First-principles data

* PdNiGe2 (Pmn21), +2% uniaxial strain along [010]: PBE volume 15.3 Å³/atom
* hexagonal close-packed Y, under an applied pressure of 1.5 GPa: PET-MAD-S 1.6 (machine-learned potential) volume 32.3 Å³/atom; vs lab value: Y (P63/mmc) at ambient pressure: volume 33.01 Å³/atom (diffraction)
* NiAs-type MnSb (P63/mmc): PBE volume 20.3 Å³/atom; vs lab value: volume 21.26 Å³/atom (diffraction)
* cubic BaF2: WC volume 19.4 Å³/atom; vs lab value: volume 19.86 Å³/atom (diffraction)
* PtNi5 (Cmmm), +2% [001] uniaxial strain: MEAM (force field) volume 11.7 Å³/atom
* AlN (P-6m2): PET-OMat-S+D3(BJ) (machine-learned potential) volume 8.7 Å³/atom; vs lab value: AlN (P63mc): volume 10.43 Å³/atom (diffraction)
* cubic ZrO2 (Fm-3m): WC volume 10.9 Å³/atom; vs lab value: volume 10.99 Å³/atom (diffraction)
* Ag4Cu3Al (Pmm2), +1% equibiaxial strain in (100): LDA volume 14.3 Å³/atom
* YScN2 (C2/m), +1.6% [100] uniaxial strain: SevenNet-0 (machine-learned potential) volume 13.3 Å³/atom
* CsCu2Br3 (Cmcm): SevenNet-0 (machine-learned potential) volume 31.0 Å³/atom; vs lab value: volume 29.52 Å³/atom (diffraction)
* WP (P-6m2): PET-OMat-S (machine-learned potential) volume 14.6 Å³/atom; vs lab value: WP (Pnma): volume 14.39 Å³/atom (diffraction)
* TaNb3N4 (P-6m2), +0.8% [11-20] uniaxial strain: PET-MAD-S 1.6 (machine-learned potential) volume 10.7 Å³/atom
* CsPt2S3 (R-3m): MACE-MPA-0 (machine-learned potential) volume 27.6 Å³/atom
* C3Si5 (P3m1): PET-OMat-S (machine-learned potential) volume 12.1 Å³/atom
* SbFeO3 (R3c): PBEsol (remark: not the ground state) volume 12.5 Å³/atom
* YScSi2O7 (C2), C2-type order, 100% pairs of dissimilar atoms: SevenNet-0 (machine-learned potential) volume 12.5 Å³/atom